Computed values

Compound & Symmetry & Case & Method & Remark & Result & experiment \\
\hline
YGaAl$_{2}$N$_{4}$ & P$\bar{4}$2m & +1.8% shear, axes [110] and [001] & PBEsol & - & hole effective mass m$_{h}$* harmonically averaged over directions 1.624 m₀; strain energy per atom 0.932 meV per atom; shear stress 1.343 GPa & - \\
WS2 & P63/mmc & - & PBE & - & hole effective mass m$_{h}$* harmonically averaged over directions 0.618 m₀ & WS2 (single layer, P63/mmc): hole mass = 0.4 m_e (monolayer, film, 110 K, ARPES) \\
ZnGeO$_{2}$ & Cmc2$_{1}$ & - & rev-vdW-DF2 & - & hole effective mass m$_{h}$* harmonically averaged over directions 0.696 m₀ & - \\
GeSi$_{11}$ & Cm & - & GFN1-xTB (tight binding) & - & hole effective mass m$_{h}$* harmonically averaged over directions 0.284 m₀; arithmetic mean of the Voigt and Reuss shear moduli 45.67 GPa; isotropic Young's modulus in the Voigt–Reuss–Hill (VRH) scheme 115.8 GPa; Poisson's ratio (Hill) 0.268; empirical Vickers hardness estimate 6.896 GPa & - \\
LaLuAl$_{2}$O$_{6}$ & I$\bar{4}$2m & biaxially strained by +3% in the (001) plane, cell otherwise fixed & r2SCAN & doubtful & hole effective mass m$_{h}$* harmonically averaged over directions 1.303 m₀ & - \\
spinel ZnCo$_{2}$S$_{4}$ & - & (110) plane strained biaxially by -1.2% & PBEsol & doubtful & hole effective mass m$_{h}$* harmonically averaged over directions 1.940 m₀ & - \\
rubidium aluminate (RbAlO$_{2}$) & Pna2$_{1}$ & - & PBE & - & hole effective mass m$_{h}$* harmonically averaged over directions 1.944 m₀ & - \\
ordered AlSe$_{0.5}$S$_{0.5}$ & - & 2D sheet & r2SCAN+D4 & doubtful & hole effective mass m$_{h}$* harmonically averaged over directions 2.628 m₀ & - \\
LaSc$_{2}$SbO$_{6}$ & R32 & - & PBE & - & hole effective mass m$_{h}$* harmonically averaged over directions 2.034 m₀ & - \\
Na2TaNbO6 & P4/mmm & - & PBEsol & doubtful & hole effective mass m$_{h}$* harmonically averaged over directions 1.642 m₀ & - \\
YAl$_{3}$O$_{6}$ & R3 & fixed InAl$_{3}$O$_{6}$ cell & r2SCAN & doubtful & hole effective mass m$_{h}$* harmonically averaged over directions 1.975 m₀ & - \\
LaAlSe$_{3}$ & P6$_{3}$/mmc & - & LDA & doubtful: the gap is so narrow that the bands may be inverted & hole effective mass m$_{h}$* harmonically averaged over directions 0.427 m₀ & - \\
ordered TiSi$_{0.5}$Ge$_{0.5}$O$_{4}$ & Immm & (001) plane strained biaxially by +0.5% & r2SCAN & - & hole effective mass m$_{h}$* harmonically averaged over directions 1.673 m₀; strain energy per atom 1.086 meV per atom; avg. in-plane stress (+ = tension) 3.638 GPa & - \\
W2Se3S & - & sheet, +1.2% biaxial strain in its plane & PBE & - & hole effective mass m$_{h}$* harmonically averaged over directions 0.429 m₀; strain energy per atom 3.944 meV per atom; mean in-plane 2D stress (positive = tensile) 1.712 N/m & - \\
aluminum orthoniobate (AlNbO$_{4}$) & P$\bar{4}$m2 & - & PBE & doubtful & hole effective mass m$_{h}$* harmonically averaged over directions 1.062 m₀ & - \\
beta-NaFeO2-type zinc germanium dinitride & - & (010) plane strained biaxially by -2.4% & PBE & - & hole effective mass m$_{h}$* harmonically averaged over directions 0.491 m₀; strain energy per atom 14.38 meV per atom; avg. in-plane stress (+ = tension) -8.137 GPa & - \\
ordered MgZr$_{0.5}$Ti$_{0.5}$O$_{3}$ & P4/mmm & - & PBEsol & doubtful & hole effective mass m$_{h}$* harmonically averaged over directions 1.668 m₀ & - \\
Ga$_{2}$AlP$_{2}$Sb & Imm2 & - & r2SCAN & - & hole effective mass m$_{h}$* harmonically averaged over directions 0.214 m₀ & - \\
HfSiO4 & F-43m & - & SCAN & doubtful & hole effective mass m$_{h}$* harmonically averaged over directions 1.964 m₀ & - \\
ordered AlAs$_{0.5}$Sb$_{0.5}$ & R3m & - & LDA & - & hole effective mass m$_{h}$* harmonically averaged over directions 0.175 m₀; arithmetic mean of the Voigt and Reuss shear moduli 36.50 GPa; isotropic Young's modulus in the Voigt–Reuss–Hill (VRH) scheme 91.85 GPa; elastic stiffness constant C$_{11}$ 117.5 GPa; elastic stiffness constant C$_{12}$ 38.35 GPa & - \\
Pb$_{2}$GeS$_{3}$ & P$\bar{3}$m1 & - & PBE & doubtful: the gap is so narrow that the bands may be inverted & hole effective mass m$_{h}$* harmonically averaged over directions 0.106 m₀ & - \\
CsCaClI2 & P4/mmm & - & PBE & - & hole effective mass m$_{h}$* harmonically averaged over directions 1.047 m₀ & - \\
KAuRe$_{2}$O$_{8}$ & I$\bar{4}$ & - & LDA+U & - & hole effective mass m$_{h}$* harmonically averaged over directions 3.930 m₀ & - \\
NaMgBO$_{3}$ & C2/c & uniaxial [100] strain of -0.5% & PBE & - & hole effective mass m$_{h}$* harmonically averaged over directions 1.617 m₀; strain energy per atom 0.212 meV per atom; uniaxial stress (+ tensile, − compressive) -1.004 GPa & - \\